Computed values

Within PET-OMAD-S (machine-learned potential), Hf₂Zr₄B₃C in C2 is found to have an isotropic aggregate VS of 3.007 km/s and a Debye temperature ΘD from the average sound velocity of 392.3 K.
AlB₂P₂Sb in P3m1 was studied in MS0, where its ΔEf equals -0.10 eV atom⁻¹.
chalcopyrite CuGaTe₂ in I4̄2d (+3% uniaxial deformation along [110]) was studied in HSE06 (remark: without LO-TO splitting), where its highest phonon wavenumber at q = 0 (without LO–TO splitting) equals 208 cm-1.
Within r2SCAN, Zn5S2Te3 in Imm2 is found to have an electron effective mass m* of 0.14 m0.
Within PBEsol, Hf2ZrRh in P4/mmm is found to have an elastic stiffness c33 of 176.2 GPa, an elastic stiffness c44 of 74.52 GPa, a Drude ħω_p (rms average over x, y and z) of 4.433 eV, a basal-plane Drude plasma energy ħω_p of 4.575 eV, a free-carrier plasma energy in the c direction of 4.135 eV and a ρ × λ (directional average) of 10.78 10⁻¹⁶ Ω m².
In experiments on TaN (P-62m), the volume is 11.34 Å³/atom (diffraction). TaN in P6̄2m was studied in r2SCAN+SOC, where its mean atomic volume equals 11.3 Å³/atom.
Experimentally, SbSeBr (SbSI type, Pnma) has a band gap of 1.84 eV. Within PBEsol+D3(BJ), SbSeBr in R3m is found to have a calculated energy band gap of 0.80 eV.
Within r2SCAN, In3AlAs2Sb2 in Pmm2 (+3% uniaxial strain along [010], other dimensions held) is found to have an avg. NN distance rNN of 2.688 Å, a shortest Sb–X distance (X in the first shell) of 2.709 Å and a longest Sb–neighbour distance in the first coordination sphere of 2.826 Å.
Within PBEsol, CaPdGa₆ in P4/mmm (in the unit cell of CaPdAl₆) is found to have a min. optical phonon freq. at Γ (imag. as negative) of 59.37 cm-1.
Measurements on BaO2 (I4/mmm) find a volume of 16.52 Å³/atom (diffraction). Within PBEsol, tetragonal BaO₂ in I4/mmm is found to have a mean atomic volume of 16.0 Å³/atom.
BaPtZn in P6̄m2 was studied in HSEsol+SOC, where its calculated energy band gap equals 0.00 eV.
Experimentally, La0.75Y0.25 (alloy, dhcp, P63/mmc) has a Debye temperature of 170 K. Within PBEsol, La3Y in Pm-3m is found to have an isotropic aggregate VS of 1.798 km/s and a Debye temperature ΘD from the average sound velocity of 184.1 K.